First-principles data

crystal, space group, system, observed, method, remark, magnetization M [μB/atom]
Cr8Ag5O16 (chromium silver oxide), P-1, -, -, PBE+U, -, 0.72
RbMnZn3F9 (rubidium manganese zinc fluoride), P-6c2, -, -, r2SCAN, -, 0.36
Mn2PtPd, Pmmm, -, -, optB86b-vdW, -, 0.00
FePtPdNi intermetallic, Pmmm, -, -, PBE, -, 1.17
tetragonal Sr3Ru2O7, -, -, -, rev-vdW-DF2, -, 0.32
Ba4TiMn3O12 (barium titanium manganese oxide), Cmmm, -, -, r2SCAN, -, 0.17
LaSc2RuO6, R3, +6.75% shear strain between [0001] and [1-100], -, vdW-DF-cx, -, 0.10
MnNiO2, P3m1, -, -, PBE, doubtful, 1.47
Fe2Pt2PdNi intermetallic, Cm, -, -, PBEsol, -, 1.25
cubic perovskite SrFeO3, Pm-3m, -, "saturation moment per atom 0.7 μB (in a saturating field, 4 K, pulsed-field magnetization along [111])", r2SCAN, -, 0.76
NiCr2Mn2Ge4, Cmce, -, -, PBE, -, 1.11
LaPdFeGe2, F222, -0.8% biaxial strain in the (001) plane, -, PBEsol, -, 0.00
L10 NiFe, -, -, "NiFe (alloy, Fm-3m): saturation moment per atom 1.64 μB (magnetic induction)", PBEsol, -, 1.60
CaFe2Se4, I41/amd, -, -, AM05, -, 0.00
CoF2 (cobalt fluoride), -, two-dimensional crystal, -, r2SCAN, -, 1.00
TiNbBr6 (titanium niobium bromide), Fm-3m, at 1 GPa, -, PBEsol, -, 0.03